Calculated properties

With HSE, we obtain for Zn₄Li₅Ta [P4/mmm, #123] a cell volume per atom of 15.7 A^3/atom.

With r²SCAN, we obtain for Cs2SeS2 [Cmc21] (-3% uniaxial strain along [001]) a cell volume per atom of 35.2 A^3/atom.

Calculations on In₅N₃As₂ [I4/mmm, #139] with r²SCAN yield a cell volume per atom of 17.6 A^3/atom.

Calculations on SnMnTl₂Te₄ [I4̄2m, #121] (+2% biaxial strain in the (001) plane) with GGA-PBEsol yield a cell volume per atom of 30.9 A^3/atom. In the lab, unstrained SnMnTl2Te4 (I-42m) shows a volume of 31.72 Å³/atom (175 K, diffraction).

With r²SCAN, we obtain for Al₄GaN₅ [I4/m, #87] (-4.5% uniaxial strain along [100]) a cell volume per atom of 8.3 A^3/atom.

With r²SCAN, we obtain for Mg₄Ca₄Si₃Ge [I4mm, #107] (+0.5% biaxial strain in the (001) plane) a cell volume per atom of 23.5 A^3/atom.

With rev-vdW-DF2, we obtain for COS [R3m] (at 1.5 GPa) a cell volume per atom of 17.9 A^3/atom.

With MACE-MPA-0 (machine-learned potential), we obtain for Rb₆O₂ClBr [Cmmm, #65] a cell volume per atom of 33.3 A^3/atom.

With GGA-PBEsol, we obtain for Zr5Si2C3 [R-3m] a cell volume per atom of 15.2 A^3/atom.

With TPSS, we obtain for HfScAl [P63/mmc] a cell volume per atom of 20.1 A^3/atom.

With SevenNet-0 (machine-learned potential), we obtain for CuZnAg₈La₁₀ [I4/mmm, #139] a cell volume per atom of 27.7 A^3/atom.

With SevenNet-0 (machine-learned potential), we obtain for SnAl₂BaO₆ [P4/mmm, #123] a cell volume per atom of 11.2 A^3/atom.

Calculations on GaTlF₆ [R3̄, #148] (+1.5% biaxial strain in the (0001) plane) with r²SCAN yield a cell volume per atom of 13.5 A^3/atom.

Calculations on Al₂Ga₃InAs₂Sb₄ [P1, #1] (-1% uniaxial strain along [010]) with GGA-PBEsol yield a cell volume per atom of 27.5 A^3/atom.

With r²SCAN, we obtain for In2Al3P5 [R3m] (+0.75% biaxial strain in the (10-10) plane) a cell volume per atom of 22.7 A^3/atom.

With r²SCAN, we obtain for Mn3Fe9Co2Ni [Cm] (remark: doubtful) a cell volume per atom of 12.3 A^3/atom.